{"formula": "Rh₃Sc₂Y₃", "sg": "No. 63", "xc": "DFT (r2SCAN)", "V/N [Å^3/atom]": 22}
{"formula": "Cu2BeSiTe4", "sg": "I-4", "xc": "DFT (r2SCAN)", "mass density [g/cm^3]": 5.60, "crystal binding energy relative to isolated atoms [eV per atom]": 3.37}
{"formula": "Ba3Ni6V2O8(AsO4)4", "sg": "P1", "xc": "DFT (r2SCAN)", "net spin moment [μB/atom]": 0.0}
{"formula": "CoCaGe₂O₆", "sg": "No. 15", "xc": "r2SCAN+U", "shear modulus G [GPa]": 51, "Young's modulus of elasticity [GPa]": 133}
{"formula": "Th₂C₂As", "sg": "No. 15", "xc": "DFT (r2SCAN)", "V/N [Å^3/atom]": 20}
{"formula": "BiCoZr", "sg": "No. 216", "xc": "hybrid DFT (HSE06)", "computed minimum direct band gap [eV]": 2.31}
{"formula": "divanadium pentoxide", "sg": "No. 12", "xc": "r2SCAN+rVV10", "wavenumber of the lowest optical phonon at the Γ point [cm⁻¹]": 156, "highest Γ-point phonon frequency including LO–TO splitting [cm⁻¹]": 1103}
{"formula": "Cu₃AsS₄", "sg": "No. 31", "expt.": "formation enthalpy -172.2 kJ/mol (powder, 298 K, EMF)", "xc": "DFT (r2SCAN)", "heat of formation [eV per atom]": -0.3}